Computed values

rhombohedral Sc5CuSe6S2 [#160]
functional: DFT (PBEsol)
volume: 22.7 Å3/atom

YCo2B2 [I4/mmm]
functional: DFT (PBEsol)
volume: 11.4 Å3/atom
experimental value: volume 11.84 Å³/atom (diffraction)

YAl2BP4 [Imm2]
functional: DFT (PBEsol)
volume: 19.7 Å3/atom

Ta4Si3P [R-3m]
functional: PET-MAD-S 1.6 (machine-learned potential)
volume: 16.6 Å3/atom